Simulation summary

## GaB₃N₂P₂ in Amm2, No. 38, under an applied pressure of 4.5 GPa
GGA-PBEsol results
volume: 10.1 Å³/atom

## Nb₃Sb in Pm3̄n, No. 223, (111) in-plane biaxial strain of -2%
PET-OMat-S (machine-learned potential) results
energy relative to the unstrained cell: 10.83 meV/atom
mean in-plane stress, positive in tension: -4.898 GPa

## SrLaCuO₄ in Cmcm, No. 63
rSCAN results
density of states within about 0.4 eV of the Fermi level: 0.247 states/eV per atom

## Pt4Si3Ge in Pm, +3% biaxial strain in the (001) plane
GGA-PBE results
density of states within about 0.2 eV of the Fermi level: 0.266 states/eV per atom
energy relative to the unstrained cell: 18.86 meV/atom
mean in-plane stress, positive in tension: 6.022 GPa

## BaCaMn₂Bi₄ in P4mm, No. 99, (100) in-plane biaxial strain of -1%
GGA-PBE results
remark: not the ground state; doubtful
density of states within about 0.2 eV of the Fermi level: 0.592 states/eV per atom

## InGaO₃ in R3c, No. 161
GGA-PBE results
hole mass (harmonic mean over directions): 1.617 m_e

## K₄AgAuBi₂ in C2/m, No. 12, (100) in-plane biaxial strain of -0.5%
GGA-PBEsol results
electron effective mass: 0.29 m_e

## Hf4ZrO10 in C2/m, at 2.5 GPa
WC results
calculated band gap: 3.57 eV

## wurtzite InP in P6₃mc, No. 186, (0001) in-plane biaxial strain of -1%
PBE+D3(BJ) results
volume: 25.7 Å³/atom
measured: unstrained InP (F-43m): volume = 25.41 Å³/atom (diffraction)

## Ba₂TiSnO₆ in Fm3̄m, No. 225, (001) in-plane biaxial strain of +0.8%
PBE0 results
calculated band gap: 5.23 eV

## EuZn₃ in Fm3̄m, No. 225
PET-OMat-S (machine-learned potential) results
formation energy: -0.20 eV/atom

## B11 TiAg
r²SCAN results
remark: doubtful: it includes the strain energy of another functional's geometry
formation energy: -0.04 eV/atom
measured: formation enthalpy = -3.199 kJ/mol, or -0.01658 eV/atom (powder, direct synthesis calorimetry)

## HfZrN₂ in P4/mmm, No. 123
r²SCAN results
density of states within about 0.2 eV of the Fermi level: 0.303 states/eV per atom
mean Fermi velocity: 10.29 10⁵ m/s
shear modulus (Hill average): 163.5 GPa
Young's modulus (Hill average): 409.9 GPa
elastic constant C11: 486.7 GPa
elastic constant C12: 229.7 GPa

## Sc2InGaO6 in R3, +2.4% uniaxial strain along [11-20], other dimensions held
MACE-MPA-0 (machine-learned potential) results
energy relative to the unstrained cell: 5.780 meV/atom
uniaxial stress, positive in tension: 6.450 GPa

## FeNbSe4 in P-6m2, -0.75% uniaxial strain along [11-20]
rev-vdW-DF2 results
calculated band gap: 0.00 eV

## Ga6AsN5 in P31m, +1.6% biaxial strain in the (0001) plane
GGA-PBE results
calculated band gap: 0.74 eV